r2SCAN+rVV10 predicts that HfSnTe3S (space group Pm) has a calculated Eg of 0.00 eV.
GW (G₀W₀@PBE) predicts that cubic ordered ZrCoSb0.75As0.25 (space group P-43m) has a calculated Eg of 1.24 eV.
DFT (PBEsol) predicts that HfSnO4 (space group I41/a) (at 4 GPa) has a calculated Eg of 3.21 eV.
PBE0@PBE gives trigonal ZnCd2Cl6 (space group P-3m1) (+3% axial strain in the [11-20] direction) a calculated Eg of 5.70 eV.
When GeSb4Te7 (amorphous) is measured, the optical gap is 0.5 eV (film, optical transmission). HSE06@PBE gives hexagonal GeSb4Te7 (space group P-3m1) ((0001)-plane biaxial strain: +0.5%) (remark: doubtful: the step to a band edge, which was taken from another method's bands, may not hold here) a calculated Eg of 0.22 eV.
DFT (r2SCAN) predicts that orthorhombic W2VN3 (space group Amm2) ([010], [100] shear strain component = +6.75%) has a calculated Eg of 0.00 eV.
Experimentally, Zr0.5Ti0.5O2 (alloy, Pbcn) has a band gap of 3.65 eV (diffuse reflectance at room temperature). hybrid DFT (HSE06) predicts that tetragonal ordered Zr0.5Ti0.5O2 (space group I41/a) has a calculated Eg of 4.84 eV.
DFT (PBEsol) predicts that rhombohedral Al2YLaO6 (space group R32) has a calculated Eg of 4.52 eV.